According to r²SCAN, MnNbO4 (space group Cmmm) (remark: not the ground state; doubtful: it includes the strain energy of another functional's geometry) has an enthalpy of formation of -2.46 eV atom⁻¹. At the r²SCAN level, HfZr6TiN8 (space group P2/m) (+3% uniaxial strain along [010]) shows a maximum distance from N to its first-shell neighbors of 2.316 Å and an average lateral strain of -0.800 %. According to HSE, PbZnSe2 (space group P-6m2, No. 187) has a computed energy gap of 0.47 eV. According to r²SCAN+D3(BJ), ordered Ga0.625Al0.375Se (space group P3m1, No. 156) (+2% equibiaxial strain in (0001), other strain components zero) has an orientationally averaged effective hole mass (harmonic average) of 0.425 mₑ, an E_strained − E_unstrained of 7.655 meV atom⁻¹ and a mean in-plane normal stress in the tension-positive convention of 2.384 GPa. According to PBEsol+SOC, La2Ni2I (space group P-6m2, No. 187) has a DOS within ~0.2 eV of E_F of 0.927 states/eV per atom. At the GFN1-xTB (tight binding) level, NbSi4C5 (space group I-4m2, No. 119) shows a volume of 11.8 Å3/atom. According to PBE0@PBE, ordered K0.5Li0.5BiO3 (space group R32, No. 155) (pressure: 6 GPa) has a computed minimum direct band gap of 1.777 eV. At the GGA-PBEsol level, TlBiW2O6 (space group Pmm2) shows a volume of 12.9 Å3/atom. At the GGA-PBE level, RuCoSi4 (space group R-3m, No. 166) (remark: doubtful: it includes the strain energy of another functional's geometry) shows an enthalpy of formation of -0.35 eV atom⁻¹. According to GGA-PBE, EuPd2Ge2 (space group P4/nmm, No. 129) (pressure: 8 GPa) has a net magnetization of 1.37 μ_B/atom. At the PET-OMat-S (machine-learned potential) level, TiCo2PtSi4 (space group Pm) (-3% uniaxial strain along [100]) shows an E_strained − E_unstrained of 4.002 meV atom⁻¹ and a uniaxial stress (+ tensile, − compressive) of -2.968 GPa. According to rev-vdW-DF2, SnSb2S2Te2 (space group R3m, No. 160) ((0001)-plane biaxial strain: -2.4%) has a volume of 27.4 Å3/atom. According to RPBE, LiGaAsCl (space group I2_12_12_1, No. 24) ((010)-plane biaxial strain: +2%) has a computed minimum direct band gap of 1.336 eV. According to r²SCAN, CdSnO3 (space group R3m, No. 160) has a unit-cell parameter a of 3.513 Å, a cell length c of 18.87 Å, a mass density of 6.893 g/cm^3, a mean nearest-neighbour distance of 2.143 Å and a closest interatomic contact involving tin of 2.079 Å. As measured, CdSnO3 (perovskite type, Pnma) has a density of 7.615 g/cm³ (X-ray cell volume). At the PET-MAD-S 1.6 (machine-learned potential) level, Ba2ZnSb2 (space group Ibam, No. 72) ((001)-plane biaxial strain: +1%) shows a volume of 36.3 Å3/atom. Experiment gives unstrained Ba2ZnSb2 (Ibam) a volume of 35.37 Å³/atom (200 K, diffraction). At the revPBE level, PdIrSi (space group Amm2, No. 38) (constrained to the PdNiSi lattice) shows a DOS within ~0.2 eV of E_F of 0.525 states/eV per atom. According to LDA+U, a free-standing 2D crystal of CaH2O2 has a VBM depth below vacuum of 5.15 eV. According to PW91, cubic CaZrO3 (optimized from Pm-3m input geometry) (remark: doubtful: it includes the strain energy of another functional's geometry) has an enthalpy of formation of -3.21 eV atom⁻¹. Measurements on CaZrO3 (Pnma) find a formation enthalpy of -1766.9 kJ/mol (298 K). At the r²SCAN level, TiTaNb2N4 (space group P3m1) (+3% biaxial strain in the (0001) plane) shows a DOS within ~0.2 eV of E_F of 0.324 states/eV per atom, an E_strained − E_unstrained of 40.63 meV atom⁻¹ and a mean in-plane normal stress in the tension-positive convention of 19.90 GPa. At the PET-OMAD-S (machine-learned potential) level, tetragonal LaC2 (space group I4/mmm, No. 139) shows a volume of 16.6 Å3/atom. In the lab, LaC2 (I4/mmm) shows a volume of 16.95 Å³/atom (diffraction). According to GGA-PBEsol, Al3Au (space group Pm-3m) has a DOS within ~0.2 eV of E_F of 0.364 states/eV per atom and a mean magnitude of the group velocity on the Fermi surface of 12.40 10⁵ m/s. According to r²SCAN, Ru3Mo (space group Pmmm, No. 47) has a DOS within ~0.2 eV of E_F of 0.913 states/eV per atom. According to r²SCAN+rVV10, brannerite-type ZnV2O6 (space group C2/m, No. 12) (pressure: 2 GPa) has a computed minimum direct band gap of 2.419 eV. Experiment gives ZnV2O6 (C2/m) at ambient pressure a smallest direct gap of 2.6 eV (powder, diffuse reflectance). At the r²SCAN level, Mn3NiSb3As5 (space group Pm) (remark: not the ground state) shows a computed energy gap of 0.00 eV. At the PET-OMat-S (machine-learned potential) level, Ti6NiZn (space group Pm-3) shows an arithmetic mean of the Voigt and Reuss shear moduli of 49.48 GPa, an E_Hill of 129.4 GPa, a C11 of 210.7 GPa, a C12 of 62.83 GPa and a C44 of 37.61 GPa. According to GGA-PBE, ordered Mg0.25Cd0.25Zn0.5O (space group Amm2, No. 38) ((001)-plane biaxial strain: +1.2%) (remark: doubtful) has an average high-frequency dielectric constant of 5.027 and an orientationally averaged refractive index in the long-wavelength limit of 2.242. According to GGA-PBEsol, Pt2MnSe3 (space group P-3m1, No. 164) has a net magnetization of 0.76 μ_B/atom. At the BLYP level, orthorhombic TiNiSi (space group Pnma, No. 62) shows a DOS within ~0.4 eV of E_F of 0.558 states/eV per atom. According to rSCAN, ZrSi3C2Ge2 (space group P3m1, No. 156) (pressure: 6 GPa) has a DOS within ~0.2 eV of E_F of 0.386 states/eV per atom. At the GGA-PBEsol level, TiWAl6 (space group P4/mmm, No. 123) shows a volume of 15.1 Å3/atom. According to r²SCAN+D3(BJ), ordered W0.5Mo0.5S0.25Se1.75 (space group Pm, No. 6) ((001)-plane biaxial strain: +1.5%) has a unit-cell parameter a of 5.771 Å, a unit cell dimension b of 3.332 Å, a cell length c of 12.90 Å, a mass density of 7.662 g/cm^3, a mean nearest-neighbour distance of 2.506 Å and a shortest S–neighbor distance in the first coordination shell of 2.418 Å. According to GGA-PBEsol, Y2Sc4GaN7 (space group I4mm) has a mass density of 5.177 g/cm^3, a mean nearest-neighbour distance of 2.170 Å, a unit-cell parameter a of 3.234 Å, a cell length c of 32.23 Å and an average distance from the Ga site to its 6 nearest neighbors of 2.302 Å.